{"formula": "InTe", "sg": "R3m", "xc": "PBE+D3(BJ)", "calculated energy band gap [eV]": 0.21, "expt.": "InTe (I4/mcm): band gap 0.22 eV (polycrystal, optical absorption)"}
{"formula": "Al6P2As3Sb", "sg": "Cm", "xc": "vdW-DF-cx", "calculated energy band gap [eV]": 1.11}
{"formula": "tetragonal InTlSe2", "xc": "DFT-PBE", "calculated energy band gap [eV]": 0.45, "expt.": "band gap 1.1 eV"}
{"formula": "rock-salt AgCl", "sg": "Fm-3m", "case": "(001) face, 10.9 Å slab", "xc": "WC", "calculated energy band gap [eV]": 0.95, "expt.": "bulk AgCl (Fm-3m): band gap 3.28 eV"}
{"formula": "CuAu2Pt3", "case": "slab model of the (100) surface, roughly 9 angstroms thick, using the ordered phase's crystallographic axes, outermost gold atoms replaced by silver", "xc": "DFT-PBE", "calculated energy band gap [eV]": 0.00}
{"formula": "WMoSi4", "sg": "C2/m", "case": "(100) surface, 8.1 Å film", "xc": "DFT-PBE", "calculated energy band gap [eV]": 0.00}
{"formula": "Al3Cu", "sg": "C2/m", "case": "(010) face, 7.0 Å slab", "xc": "DFT-PBEsol", "calculated energy band gap [eV]": 0.00}
{"formula": "H5As2PO10", "sg": "P-1", "xc": "PBEsol+D3(BJ)", "calculated energy band gap [eV]": 3.91}
{"formula": "1T-SnSSe", "case": "ultrathin sheet, 1-layer", "xc": "HSE06@PBE", "calculated energy band gap [eV]": 1.59, "expt.": "SnSSe (alloy, P-3m1): band gap 1.59 eV (nanostructure, diffuse reflectance)"}
{"formula": "hexagonal GaInO3", "sg": "P6_3/mmc", "case": "(10-10) face, 8.6 Å slab", "xc": "HSE06@PBE", "calculated energy band gap [eV]": 2.86, "expt.": "bulk GaInO3 (β-Ga2O3 type, C2/m): band gap 3.3 eV (approximate)"}
{"formula": "Ge3Si", "sg": "P3m1", "case": "(11-20) surface, 8.0 Å film, hydrogen-capped", "xc": "DFT-HSE06", "calculated energy band gap [eV]": 2.06}
{"formula": "anatase-type ZrO2", "sg": "I4_1/amd", "xc": "GLLB-SC", "calculated energy band gap [eV]": 7.07, "expt.": "ZrO2 (phase not stated): band gap 5.68 eV"}
{"formula": "BC8 Si", "case": "(110) face, 14.1 Å thick hydrogen-passivated film", "xc": "DFT-HSE06", "calculated energy band gap [eV]": 0.40, "expt.": "bulk Si (Ia-3): band gap 0.03 eV (far-infrared transmission)"}
{"formula": "cotunnite-type CaF2", "case": "(010) face, 7.3 Å slab", "xc": "HSE06@PBE", "calculated energy band gap [eV]": 8.66, "expt.": "bulk CaF2 (fluorite, Fm-3m): band gap 12.2 eV (low temperature)"}
{"formula": "Zn6AsP2Br3", "sg": "P2", "xc": "DFT-PBE", "calculated energy band gap [eV]": 0.46}
{"formula": "brezinaite (Cr3S4)", "sg": "C2/m", "case": "(001) surface, 16.2 Å film", "xc": "DFT-PBE", "calculated energy band gap [eV]": 0.00}